Simulation summary

revPBE run on Sn3Ge3SeS2Te3(010) surface (Cm, #8), film thickness 18.6 Å finished: calculated E_gap = 0.57 eV
SCAN run on LiBeAs(100) surface (P4/nmm, #129), film thickness 5.6 Å finished: calculated E_gap = 0.74 eV
RPBE run on karrooite (magnesium dititanate) (Cmcm, #63), (001) surface, film thickness 5.1 Å finished: calculated E_gap = 2.70 eV; vs expt.: bulk MgTi2O5 (Cmcm): band gap = 3.6 eV (298 K)
DFT-PBE run on YScInN3(11-20) surface (P3m1, #156), film thickness 6.7 Å finished: calculated E_gap = 0.90 eV
PBE0@PBE run on gamma-gallium selenide, isolated sheet, 1L finished: calculated E_gap = 3.59 eV; vs expt.: GaSe (R3m): band gap = 3.0 eV (film, doped, 2 layers, 77 K, Scanning tunnelling spectroscopy)
PW91 run on Cu3Au-type Ag3Au(111) surface, film thickness 7.2 Å finished: calculated E_gap = 0.00 eV
DFT (LDA) run on SnSi2CGe2(100) surface (Imm2, #44), film thickness 7.5 Å finished: calculated E_gap = 0.00 eV
PBE+rVV10L run on Ag5PS4 (Cmc21, #36) finished: calculated E_gap = 0.78 eV
PBE0@PBE run on α-quartz germanium dioxide(0001) surface, film thickness 9.5 Å finished: calculated E_gap = 5.34 eV; vs expt.: bulk GeO2 (hexagonal, quartz type, P3121): band gap = 6.6 eV
HSE06@PBE run on Sr2Br3I (P-6m2, #187) finished: calculated E_gap = 4.02 eV
DFT-HSE06 run on Pb3S2Se(11-20) surface (P-3m1, #164), film thickness 8.4 Å finished: calculated E_gap = 1.85 eV
DFT-PBEsol run on Co2Ag(110) surface (I4/mmm, #139), film thickness 9.4 Å finished: calculated E_gap = 0.00 eV